DFT results

crystal; space group; system; functional; remark; result; observed
wurtzite GaN with In on 16.7% of the cation sites; -; (0001) film at +3% biaxial strain, one quasi-random Ga40In8N48 cell; DFT-LDA; not checked against measurements; "lattice constant a 3.307 Å; lattice parameter c 5.140 Å"; -
Mg-Ti co-doped wurtzite AlN with 8.33% Mg and 8.33% Ti on the cation sites; -; (0001) film at +3% biaxial strain, one quasi-random Al40Mg4Ti4N48 cell; r²SCAN; not checked against measurements; "lattice constant a 3.245 Å; lattice parameter c 4.865 Å"; -
TiO₂ in the rutile structure with La on 1 of the Ti sites and F on 1 of the O sites in 8 formula units; -; lowest arrangement found, stress-free, space group P1, the ideal rutile cell's axes a ≤ b; DFT-LDA; "not checked against measurements; the rutile cell is partly reconstructed"; "a 4.890 Å; unit cell parameter b 4.921 Å; c 2.946 Å; volume per formula unit 34.97 Å3; maximum deviation of the cell angles from 90° 9.4 degrees"; -
rock salt Al0.75Sc0.25N with Zn on 8.33% of the cation sites and O on 8.33% of the anion sites; -; stress-free, one quasi-random Al32Sc12Zn4N44O4 cell; DFT-LDA; not checked against measurements; lattice constant a 4.154 Å; -
layered hexagonal GaN held planar, containing substitutional oxygen on 6.25% of anion sites compensated by vacancies on 2.08% of cation sites; -; stress-free, Ga47N45O3 cell; GGA-PBEsol; not checked against measurements; "lattice constant a 3.310 Å; lattice parameter c 4.695 Å"; -
polar orthorhombic (Pca21) HfO2 with Al on 6.25% of the cation sites and compensating vacancies on 1.56% of the O sites, with the dopants filling adjacent cation planes in turn, normal to the polar phase's c axis; -; stress-free, Hf30Al2O63 cell; DFT-LDA; not checked against measurements; "lattice constant a 5.167 Å; b-axis lattice parameter 4.965 Å; lattice parameter c 4.989 Å"; -
Al₀.₇₅Sc₀.₂₅N:Y (16.7 cat%), layered hexagonal structure with the layers fixed flat; -; stress-free, one quasi-random Al28Sc12Y8N48 cell; DFT-LDA; not checked against measurements; "lattice constant a 3.486 Å; lattice parameter c 4.377 Å"; -
wurtzite ZnO with 8.33% Ca on the cation sublattice; -; (0001) film at -3% biaxial strain, one quasi-random Zn44Ca4O48 cell; r2SCAN+rVV10; not checked against measurements; "lattice constant a 3.173 Å; lattice parameter c 5.387 Å"; -
BaSn; Cmcm, orthorhombic; axes c < a < b; RPBE; -; "a 5.427 Å; unit-cell parameter b 12.904 Å; c 4.794 Å"; a = 5.31, b = 12.485, c = 4.65 Å (on the paper's own axes)
L12 Mg3In; Pm-3m; -; r²SCAN; -; a 4.4628 Å; -
wurtzite GaN with 16.7% Y on the cation sublattice; -; (0001) film at -1% biaxial strain, one quasi-random Ga40Y8N48 cell; r²SCAN; not checked against measurements; "lattice constant a 3.259 Å; lattice parameter c 5.300 Å"; -
polar orthorhombic Hf₀.₅Zr₀.₅O₂ with Ge substituting for 6.25% of the cations; -; (001) film at -2% biaxial strain, one quasi-random Hf15Zr15Ge2O64 cell; GGA-PBEsol; not checked against measurements; "lattice constant a 5.162 Å; b-axis lattice parameter 4.914 Å; lattice parameter c 5.110 Å"; -
zinc blende GaN with As on 8.33% of the anion sites; -; stress-free, Ga48N44As4 cell; r²SCAN; not checked against measurements; lattice constant a 4.591 Å; -
layered hexagonal (held flat) AlN with Dy on 4.17% of the cation sites; -; stress-free, one quasi-random Al46Dy2N48 cell; GGA-PBEsol; not checked against measurements; "lattice constant a 3.331 Å; lattice parameter c 4.196 Å"; -
rock salt GaN with Li on 2.08% of the cation sites and Zr on 4.17% of the cation sites; -; stress-free, one quasi-random Ga45Zr2LiN48 cell; GGA-PBEsol; not checked against measurements; lattice constant a 4.243 Å; -
AlN in the flat-layer P6_3/mmc-type hexagonal structure (planarity imposed), with Mg on 25% and Hf on 25% of cation sites; -; stress-free, one quasi-random Al24Mg12Hf12N48 cell; r²SCAN; not checked against measurements; "lattice constant a 3.487 Å; lattice parameter c 4.333 Å"; -
Ba-alloyed SrTiO₃ perovskite with 3 Ba on the Sr sublattice per 4 formula units; -; lowest arrangement found, (001) film at -3% biaxial strain, space group P4mm, pseudocubic axes a ≤ b; r2SCAN+rVV10; "not checked against measurements; for one orientation of the dopants"; "a 3.859 Å; unit cell parameter b 3.859 Å; c 4.168 Å; volume per formula unit 62.06 Å3; mean interoctahedral B–X–B bond angle 171.9 degrees"; -
rocksalt-structured AlN with substitutional Si (12.5% of cation sites) and charge-compensating cation vacancies (4.17% of cation sites); -; stress-free, one quasi-random Al40Si6N48 cell; r²SCAN; not checked against measurements; lattice constant a 4.018 Å; -
polar orthorhombic ZrO₂ with Ce substituting for 12.5% of the cations; -; stress-free, one quasi-random Zr28Ce4O64 cell; r²SCAN; -; "lattice constant a 5.323 Å; b-axis lattice parameter 5.123 Å; lattice parameter c 5.155 Å"; -
rs-AlN with 41.7 cation% Lu; -; stress-free, one quasi-random Al28Lu20N48 cell; r²SCAN; not checked against measurements; lattice constant a 4.420 Å; -
layered hexagonal (held flat) AlN with Lu on 50% of the cation sites; -; stress-free, one quasi-random Al24Lu24N48 cell; r²SCAN; not checked against measurements; "lattice constant a 3.593 Å; lattice parameter c 4.562 Å"; -
LuAuIn; P6̄2m, hexagonal; -; r²SCAN; -; "a 7.672 Å; c 3.846 Å"; a = 7.635, c = 3.82 Å (Fe2P type, X-ray powder diffraction)
rocksalt-structured ZnO with substitutional Sc (4.17% of cation sites) and charge-compensating cation vacancies (2.08% of cation sites); -; stress-free, one quasi-random Zn45Sc2O48 cell; GGA-PBEsol; -; lattice constant a 4.269 Å; -
TiO₂ in the rutile structure with Ga on 2 of the Ti sites and Cl on 2 of the O sites in 8 formula units; -; lowest arrangement found, stress-free, space group Cm, the ideal rutile cell's axes a ≤ b; r2SCAN+rVV10; not checked against measurements; "a 4.865 Å; unit cell parameter b 4.865 Å; c 2.977 Å; volume per formula unit 34.85 Å3; maximum deviation of the cell angles from 90° 8.5 degrees"; -